Calculated properties

crystal & space group & case & method & result & experimental value \\
\hline
hexagonal tantalum diboride & - & - & PBEsol & Debye characteristic temperature from elastic data 658.6 K & Debye temperature = 545 K \\
δ-titanium nitride & - & -2.4% [110] uniaxial strain & GFN1-xTB (tight binding) & elastic strain energy 4.466 meV atom⁻¹; longitudinal stress in uniaxial tension (+) or compression (−) -6.953 GPa & - \\
Ti₂InB & P6₃/mmc & using the Ti₂InC cell parameters & LDA (VWN) & electronic density of states near the Fermi level (within about 0.2 eV) 0.596 states/eV per atom & - \\
bcc vanadium & - & -1% equibiaxial strain in (001) & r2SCAN & bulk resistivity × MFP, basal plane 3.470 10⁻¹⁶ Ω m²; (ρλ)_c 3.510 10⁻¹⁶ Ω m²; elastic strain energy 1.939 meV atom⁻¹; ⟨σ_∥⟩ (tension positive) -2.418 GPa & - \\
shandite-type Ni₃Sn₂S₂ & R3̄m & - & r2SCAN & atomic volume 16 Å³ per atom & volume = 16.25 Å³/atom (diffraction) \\
Nb₂Si & P3̄m1 & - & r2SCAN & room-temperature resistivity 17 uOhm cm & - \\
AuBaAs & P6̄m2 & - & PBEsol & elastic stiffness constant C13 27.89 GPa; elastic stiffness constant C33 83.44 GPa; elastic stiffness constant C44 26.35 GPa; Poisson's ratio ν_H in the Hill approximation 0.271; longitudinal acoustic velocity (polycrystalline average) 3.474 km s⁻¹; polycrystalline transverse sound velocity 1.947 km s⁻¹ & - \\
hexagonal close-packed magnesium & - & +4.5% equibiaxial strain in (101̄0) & r2SCAN & atomic volume 24 Å³ per atom & unstrained Mg (P63/mmc): volume = 23.79 Å³/atom (diffraction) \\